Computed values

211 MAX phase AlCV$_2$; TM; atomic volume: 11.8 A^3/atom
InPd$_3$ (Pm$\bar{3}$m, #221); r²SCAN; atomic volume: 16.0 A^3/atom
Gd$_2$O$_7$Si$_2$ (C2/m, #12), at 10 GPa; PET-OMat-S (machine-learned potential); atomic volume: 12.8 A^3/atom; vs experimental value: Gd2O7Si2 (P-1) at ambient pressure: volume = 12.29 Å³/atom (diffraction)
atokite (Pd$_3$Sn), -0.75% biaxial strain in the (111) plane; SG4; atomic volume: 15.5 A^3/atom; vs experimental value: unstrained Pd3Sn (Pm-3m): volume = 15.71 Å³/atom (diffraction)
AuZn (P$\bar{3}$m1, #164), 3 + 3 superlattice; r²SCAN; atomic volume: 16.0 A^3/atom; vs experimental value: AuZn (Pm-3m): volume = 15.58 Å³/atom (diffraction)
Al$_2$GaSb$_3$ (P3m1, #156); PET-OMAD-S (machine-learned potential); atomic volume: 28.9 A^3/atom
As$_4$GePb$_2$Sn (I$\bar{4}$, #82); LDA; atomic volume: 25.9 A^3/atom
Al$_2$TiW$_2$ (P4/mbm, #127); HSEsol+SOC; atomic volume: 15.0 A^3/atom
ordered Sn$_{0.6}$Ge$_{0.4}$S$_2$ (P$\bar{3}$m1, #164), -1.6% biaxial strain in the (0001) plane; vdW-DF3-opt1; atomic volume: 21.0 A^3/atom
α-Ti (P63/mmc); spline MEAM (force field); atomic volume: 17.4 A^3/atom; vs experimental value: volume = 17.66 Å³/atom (diffraction)
CdMgSTe (R3m, #160); Hartree-Fock; atomic volume: 30.6 A^3/atom
Cr$_3$S$_6$V (R$\bar{3}$, #148); PBEsol (remark: not the ground state); atomic volume: 16.2 A^3/atom
CdIr$_9$Mg$_2$ (Imm2, #44); MACE-MPA-0 (machine-learned potential); atomic volume: 14.9 A^3/atom
PbS$_4$Sn (I422, #97); PBEsol; atomic volume: 22.3 A^3/atom
Cl$_4$K$_2$Pt (P4/mmm, #123); r²SCAN; atomic volume: 29.0 A^3/atom; vs experimental value: volume = 29.23 Å³/atom (diffraction)
BaO$_3$Zr (I4/mcm, #140), -1.5% biaxial strain in the (001) plane; rigid-ion Morse (force field) (remark: doubtful); atomic volume: 14.4 A^3/atom; vs experimental value: unstrained BaO3Zr (Pm-3m): volume = 14.73 Å³/atom (diffraction)
InLiS$_2$ (R$\bar{3}$m, #166); PBEsol; atomic volume: 18.3 A^3/atom; vs experimental value: InLiS2 (Pna21): volume = 22.43 Å³/atom (diffraction)
Al$_3$N$_4$Ti (Pm$\bar{3}$m, #221); r²SCAN; atomic volume: 8.7 A^3/atom
marcasite FeS2 (Pnnm), -0.75% biaxial strain in the (001) plane; r²SCAN; atomic volume: 13.3 A^3/atom; vs experimental value: unstrained FeS2 (Pnnm): volume = 13.61 Å³/atom (diffraction)
Ag$_3$Ge$_2$LiO$_6$ (P2$_1$, #4); r2SCAN+D3(BJ); atomic volume: 13.2 A^3/atom
BBiIn$_4$P$_4$ (Imm2, #44); PET-OMat-S (machine-learned potential); atomic volume: 25.0 A^3/atom
AlAsB$_5$Sb$_5$ (Pm, #6); r²SCAN; atomic volume: 19.0 A^3/atom
CaAu2In (I4/mmm); r2SCAN+D3(BJ)-ATM; atomic volume: 21.0 A^3/atom
ordered Sn$_{0.125}$Ge$_{0.625}$Si$_{0.25}$ (Amm2, #38); PBEsol; atomic volume: 23.4 A^3/atom